Calculated properties

Compound & Symmetry & Functional & Formation enthalpy [eV per atom] & experiment \\
\hline
WSc$_{2}$C$_{2}$Br & P6$_{3}$/mmc & r²SCAN & -0.81 & - \\
2H-moly disulfide & - & r²SCAN+D4 & -1.00 & formation enthalpy = -276 kJ/mol \\
spinel cobalt rhodium oxide & - & r²SCAN+U & -1.11 & - \\
FeB-type PtY & Pnma & GGA-PBEsol & -1.23 & formation enthalpy = -1.078 eV/atom (powder, direct synthesis calorimetry at 1473 K) \\